Calculations on Sn2GeSi (R3m) (+1.2% biaxial strain in the (0001) plane) with DFT-PBE yield a calculated band gap of 0.00 eV.
Calculations on NaCdSb (Pnma) with DFT-r2SCAN yield a calculated band gap of 0.43 eV.
With HSE06@PBE, we obtain for BaSrHfSnO6 (Pmmm, #47) (-0.8% uniaxial strain parallel to [010]) a calculated band gap of 5.34 eV.
Calculations on KSbO2 (R-3m, #166) with PBE+D3 yield a calculated band gap of 0.18 eV.
With PBEsol0, we obtain for CaSnO3 (Pm-3m, #221) (lattice fixed to that of SrSnO3) a calculated band gap of 3.26 eV. Experiment gives unstrained CaSnO3 (perovskite, Pnma) an optical gap of 4.44 eV.
With GW (G0W0 from PBE), we obtain for SrIBr (P4/nmm, #129) (at a pressure of 1.5 GPa) a calculated band gap of 4.87 eV. Experiment gives SrIBr (Pnma) at ambient pressure an optical gap of 5.7 eV (78 K).
Calculations on hcp Cu (P63/mmc) (+3% biaxial strain in the (11-20) plane) with DFT-r2SCAN yield a calculated band gap of 0.00 eV. In the lab, unstrained Cu (phase not stated) shows a band gap of 0 eV (a metal, no gap).
With HSE03, we obtain for Sb2SeTe2 (C2/m, #12) (biaxially strained by +1.5% in the (001) plane, cell otherwise fixed) a calculated band gap of 0.29 eV. Experiment gives unstrained Sb2SeTe2 (alloy, R-3m) a band gap of 0.24 eV (300 K, infrared transmission).
Calculations on SnGe3Br8 (P-6m2) with optB88-vdW yield a calculated band gap of 1.70 eV.
With revPBE, we obtain for ruarsite (RuAsS) (P21/c) a calculated band gap of 0.97 eV. When RuAsS (P21/c) is measured, the optical gap is 1.2 eV (arsenopyrite type, 298 K, approximate, diffuse reflectance).
With optB88-vdW, we obtain for Mo2Sn3S10 (C2/m) (+2.4% uniaxial strain along [010]) a calculated band gap of 0.00 eV.
Calculations on Tl3AsSe2S (Cm, #8) (-0.8% uniaxial strain parallel to [001]) with DFT-PBE yield a calculated band gap of 0.91 eV.
Calculations on Ta2CS (R-3m) (-3.6% biaxial strain in the (10-10) plane, other dimensions held) with DFT-PBE yield a calculated band gap of 0.00 eV.
With GW (G0W0 from PBEsol), we obtain for chalcopyrite NaPN2 a calculated band gap of 6.49 eV.
Calculations on Al4TeSeS2 (P3m1, #156) (+1% (0001) biaxial strain) with DFT-HSE06 yield a calculated band gap of 1.20 eV.
With optB88-vdW, we obtain for GeC3O8 (C2, #5) (+1.5% (001) biaxial strain) a calculated band gap of 4.44 eV.
Calculations on an isolated sheet of AlGaCdS4 (lattice fixed to that of AlGaMgS4) with DFT-HSE06 yield a calculated band gap of 0.00 eV.
Calculations on RhCu (P-6m2, #187) (+2% (0001) biaxial strain) with SCAN yield a calculated band gap of 0.00 eV.
With GW (G0W0 from PBE), we obtain for Zr3GeO8 (Amm2) a calculated band gap of 4.27 eV.
With DFT-r2SCAN, we obtain for NbTaN2 (Imm2, #44) a calculated band gap of 0.00 eV.
Calculations on D023 HfAl3 (I4/mmm, #139) (+2% uniaxial strain parallel to [001]) with DFT-PBE yield a calculated band gap of 0.00 eV. In the lab, unstrained HfAl3 (I4/mmm) shows a band gap of 0 eV (metallic, no gap).
Calculations on TiZrO4 (R-3m) with DFT (LDA) yield a calculated band gap of 1.48 eV. Experiment gives TiZrO4 (alloy, Pbcn) a band gap of 3.65 eV (diffuse reflectance at room temperature).
With PBE+D3, we obtain for CsCaBr3 (P6_3/mmc, #194) a calculated band gap of 4.23 eV.
Calculations on CdSn5S6 (Pm, #6) with DFT-HSE06 yield a calculated band gap of 1.07 eV.